{"compound": "Ba3Sr2Ti5O15", "space_group": "C2/m, no. 12", "method": "r2SCANh", "volume [Å³ per atom]": 12}
{"compound": "B2 YRh", "method": "DFT (PBE)", "volume [Å³ per atom]": 20, "experiment": "volume = 19.77 Å³/atom (diffraction)"}
{"compound": "Lu5Si3", "space_group": "P63/mcm", "method": "DFT (PBEsol)", "volume [Å³ per atom]": 22, "experiment": "volume = 22.35 Å³/atom (diffraction)"}
{"compound": "delta-HfN", "method": "r2SCAN meta-GGA", "volume [Å³ per atom]": 12, "experiment": "volume = 11.53 Å³/atom (diffraction)"}
{"compound": "AlCl3", "space_group": "C2/m, no. 12", "method": "vdW-DF3-opt2", "volume [Å³ per atom]": 22, "experiment": "volume = 22.09 Å³/atom (diffraction)"}
{"compound": "antifluorite Be2B", "method": "r2SCANh", "volume [Å³ per atom]": 8, "experiment": "volume = 8.49 Å³/atom (diffraction)"}
{"compound": "ZrAu2", "space_group": "I4/mmm", "method": "HSE06 hybrid DFT", "volume [Å³ per atom]": 19}
{"compound": "KZn4(BO3)3", "space_group": "P2/c, no. 13", "method": "r2SCAN+rVV10", "volume [Å³ per atom]": 12, "experiment": "volume = 12.70 Å³/atom (diffraction)"}
{"compound": "KSb5S8", "space_group": "Pc", "method": "BLYP", "remark": "it relaxed far from the starting structure", "volume [Å³ per atom]": 35}
{"compound": "In6S7", "space_group": "P2_1/m, no. 11", "method": "DFT (PBE)", "volume [Å³ per atom]": 24, "experiment": "volume = 22.86 Å³/atom (diffraction)"}
{"compound": "fluorite CaF2", "method": "PBE+D3", "volume [Å³ per atom]": 14, "experiment": "volume = 13.58 Å³/atom (diffraction)"}
{"compound": "orthorhombic perovskite TbScO3", "method": "BLYP", "volume [Å³ per atom]": 13, "experiment": "volume = 12.39 Å³/atom (diffraction)"}
{"compound": "Ag2CrO4", "space_group": "Pnma", "method": "vdW-DF3-opt2", "volume [Å³ per atom]": 14, "experiment": "volume = 13.99 Å³/atom (diffraction)"}
{"compound": "Sn2P2Se6", "space_group": "P2_1/c, no. 14", "method": "DFT-LDA", "volume [Å³ per atom]": 24, "experiment": "volume = 25.23 Å³/atom (diffraction)"}
{"compound": "Fe2MnSi", "space_group": "Fm-3m, no. 225", "method": "r2SCAN meta-GGA", "volume [Å³ per atom]": 11, "experiment": "volume = 10.92 Å³/atom (diffraction)"}
{"compound": "karrooite (MgTi2O5)", "space_group": "Cmcm", "method": "revPBE", "volume [Å³ per atom]": 12, "experiment": "volume = 11.37 Å³/atom (diffraction)"}